Calculations on MgHg5Se2Te4 (Cm) (at 2 GPa) with PET-OMat-S+D3(BJ) (machine-learned potential) yield an average volume per atom of 31 Å^3/atom. With PET-OMat-S (machine-learned potential), we obtain for cubic Mn$_{2}$PtSn (F$\bar{4}$3m) (remark: not the ground state) an average volume per atom of 16 Å^3/atom. With DFT-LDA, we obtain for rhombohedral In$_{2}$Al$_{5}$P$_{3}$As$_{4}$ (R3m) an average volume per atom of 23 Å^3/atom. Calculations on trigonal Ga$_{3}$NAs$_{2}$ (P3m1) (+2.4% (10$\bar{1}$0) biaxial strain) with DFT (PBEsol) yield an average volume per atom of 19 Å^3/atom. Calculations on tetragonal ScAgTe$_{2}$ (P$\bar{4}$2$_{1}$m) with DFT (r2SCAN) yield an average volume per atom of 27 Å^3/atom. With hybrid DFT (HSE06), we obtain for tetragonal Al$_{4}$GeSb$_{2}$Te (I$\bar{4}$2m) an average volume per atom of 28 Å^3/atom. With DFT (r2SCAN), we obtain for orthorhombic Be$_{2}$Cd$_{2}$STe$_{3}$ (Pmm2) an average volume per atom of 26 Å^3/atom. Calculations on tetragonal Zr$_{2}$TiAg (P4/mmm) with WC yield an average volume per atom of 19 Å^3/atom. With r2SCAN+rVV10, we obtain for rhombohedral InAlO$_{3}$ (R3m) an average volume per atom of 11 Å^3/atom. With PET-OMat-S (machine-learned potential), we obtain for cubic NaCa$_{4}$B$_{3}$N$_{6}$ (Im$\bar{3}$m) an average volume per atom of 14 Å^3/atom. Calculations on tetragonal MgZnO$_{2}$ (P4/mmm) (-0.5% uniaxial deformation along [110]) with PBEsol+D3(BJ) yield an average volume per atom of 9 Å^3/atom. With hybrid DFT (HSE06), we obtain for Zn3Cd2In2S8 (F222) (-3.6% biaxial strain in the (001) plane) an average volume per atom of 23 Å^3/atom. With r2SCAN+D3(BJ), we obtain for monoclinic InGaAlVAs$_{4}$ (Pm) an average volume per atom of 24 Å^3/atom. Calculations on triclinic Rb$_{2}$Sb$_{2}$STe$_{3}$ (P1) with DFT (r2SCAN) yield an average volume per atom of 41 Å^3/atom. With DFT (PBEsol), we obtain for tetragonal Ca$_{3}$SnSe$_{4}$ (P4/mmm) (-1.6% (001) biaxial strain) an average volume per atom of 25 Å^3/atom. Calculations on Cd4STeSe2 (Pc) with Stillinger-Weber (force field) yield an average volume per atom of 28 Å^3/atom. Calculations on rhombohedral HfTeH$_{2}$ (R3m) with DFT (PBEsol) yield an average volume per atom of 13 Å^3/atom. Calculations on Ge2N2O (Cmc21) (+0.8% biaxial strain in the (001) plane) with PET-OMat-S (machine-learned potential) yield an average volume per atom of 14 Å^3/atom. When unstrained Ge2N2O (Cmc21) is measured, the volume is 13.68 Å³/atom (diffraction). With hybrid DFT (HSE06), we obtain for tetragonal BaMg$_{2}$Au$_{2}$ (I4/mmm) an average volume per atom of 26 Å^3/atom. With DFT (PBEsol), we obtain for monoclinic SrCaGe$_{2}$Se$_{4}$ (P2/m) an average volume per atom of 25 Å^3/atom. Calculations on rhombohedral TiTa$_{4}$ (R$\bar{3}$m) with EAM (force field) yield an average volume per atom of 18 Å^3/atom. Calculations on TiNb2Si2 (P4/mbm) with MS1 yield an average volume per atom of 15 Å^3/atom. With DFT (PBEsol), we obtain for trigonal KMgTeI (P3m1) an average volume per atom of 37 Å^3/atom. Calculations on Ga2Al2PBi3 (R3m) with DFT (r2SCAN) yield an average volume per atom of 29 Å^3/atom. Calculations on tetragonal Cd$_{2}$SeTe (I$\bar{4}$2d) (1 GPa) with MS1 yield an average volume per atom of 31 Å^3/atom. Calculations on trigonal TaW$_{4}$Nb (P$\bar{3}$m1) with BLYP yield an average volume per atom of 17 Å^3/atom. Calculations on cubic RbNa$_{2}$As (Fm$\bar{3}$m) with revPBE0 yield an average volume per atom of 28 Å^3/atom. Calculations on tetragonal SrSnO3 (I4/mcm) with MACE-MPA-0 (machine-learned potential) yield an average volume per atom of 14 Å^3/atom. When SrSnO3 (Pnma) is measured, the volume is 13.13 Å³/atom (diffraction). Calculations on Rb2PdF2Br2 (Pmm2) with DFT (r2SCAN) yield an average volume per atom of 28 Å^3/atom. Calculations on tetragonal Cd$_{5}$S$_{2}$SeTe$_{2}$ (I$\bar{4}$m2) with AM05+U yield an average volume per atom of 29 Å^3/atom. Calculations on orthorhombic Ru$_{2}$ZrN (Cmmm) with hybrid DFT (HSE06) yield an average volume per atom of 14 Å^3/atom. Calculations on tetragonal YScIn$_{2}$N$_{4}$ (P4mm) (-2% uniaxial deformation along [001]) with PET-OMAD-S (machine-learned potential) yield an average volume per atom of 13 Å^3/atom.